## SrMg$_{2}$TeO$_{6}$ (space group #148), at 7.5 GPa
LDA results
volume per atom: 11.8 A^3/atom

## ilmenite-type NiTiO$_{3}$, -1% uniaxial strain along [0001]
HSE06 results
remark: not the ground state
volume per atom: 10.0 A^3/atom
observed: unstrained NiTiO3 (R-3): volume 10.08 Å³/atom (diffraction)

## InGa5NP4As (space group R3)
PBEsol results
volume per atom: 19.5 A^3/atom

## Ga$_{3}$Al$_{2}$NSb$_{4}$ (space group #160)
r2SCAN results
volume per atom: 25.7 A^3/atom

## AuInSn (space group #216)
r2SCAN results
volume per atom: 24.4 A^3/atom

## LaOsSi$_{3}$ (space group #107)
HSE06 results
volume per atom: 18.1 A^3/atom

## Ni4InSn7 (space group P-43m)
SCAN results
volume per atom: 19.6 A^3/atom

## InBiS$_{2}$ (space group #12), at 8 GPa
r2SCAN results
volume per atom: 22.8 A^3/atom

## Li2TaNbSe6 (space group R3)
SCAN+rVV10 results
remark: doubtful: the cell isn't fully relaxed
volume per atom: 21.9 A^3/atom

## Zr$_{2}$AgAl (space group #123), +1.5% uniaxial strain along [110]
EAM (force field) results
volume per atom: 20.6 A^3/atom

## TiNbZn2 (space group P4/mmm)
PET-OMAD-S (machine-learned potential) results
volume per atom: 15.1 A^3/atom

## half-Heusler NbFeSb
PET-OMat-S (machine-learned potential) results
volume per atom: 17.7 A^3/atom

## BaWF$_{6}$ (space group #225)
MS-PBEl results
volume per atom: 24.3 A^3/atom

## Al$_{4}$NPAs$_{2}$ (space group #82)
GFN1-xTB (tight binding) results
volume per atom: 18.6 A^3/atom

## Ga$_{4}$TiO$_{8}$ (space group #12)
r2SCAN+rVV10 results
volume per atom: 11.1 A^3/atom

## TiNi$_{2}$Ge (space group #194)
PBEsol results
volume per atom: 12.8 A^3/atom

## Ti$_{3}$WCo$_{2}$ (space group #123)
optB88-vdW results
volume per atom: 14.0 A^3/atom

## Ru$_{2}$Si (space group #189)
BEEF-vdW results
volume per atom: 13.7 A^3/atom

## Sn$_{3}$Sb$_{2}$ (space group #164)
SCAN results
volume per atom: 30.3 A^3/atom

## RuN2 (space group Pnnm), +1.5% uniaxial strain along [001]
r2SCAN-L results
volume per atom: 9.2 A^3/atom

## NaAlSnPbO6 (space group R3)
SCAN results
volume per atom: 11.7 A^3/atom

## KAlSiO$_{4}$ (space group #82)
SevenNet-0+D3(BJ) (machine-learned potential) results
volume per atom: 15.4 A^3/atom
observed: KAlSiO4 (P63): volume 14.32 Å³/atom (diffraction)

## BaTiPb$_{2}$O$_{6}$ (space group #99)
HSE06 results
volume per atom: 14.7 A^3/atom

## Rb$_{3}$K$_{3}$Hg$_{3}$Te$_{2}$Se (space group #44), at 4 GPa
PBEsol results
volume per atom: 29.5 A^3/atom

## SiO$_{2}$ (space group #9), -0.8% biaxial strain in the (010) plane
non-SCC DFTB (tight binding) results
volume per atom: 14.1 A^3/atom
observed: unstrained SiO2 (Cc): volume 14.74 Å³/atom (diffraction)

## Si$_{5}$C$_{3}$ (space group #121)
SevenNet-l3i5 (machine-learned potential) results
volume per atom: 12.7 A^3/atom

## CaZr$_{2}$Pt$_{2}$ (space group #139)
rev-vdW-DF2 results
volume per atom: 23.0 A^3/atom

## La$_{6}$Al$_{2}$O (space group #225)
TM results
volume per atom: 27.9 A^3/atom

## Sr$_{3}$Mg$_{2}$CoO$_{6}$ (space group #5)
r2SCAN results
volume per atom: 15.2 A^3/atom

## Ni2Al (space group I4/mcm), at 8 GPa
CHGNet 0.3.0 (machine-learned potential) results
volume per atom: 11.8 A^3/atom

## ordered CsLiTe$_{0.75}$Se$_{0.25}$ (space group #107)
r2SCAN results
volume per atom: 34.0 A^3/atom

## ordered BaAgI$_{0.5}$Br$_{2.5}$ (space group #8)
PBEsol results
volume per atom: 33.6 A^3/atom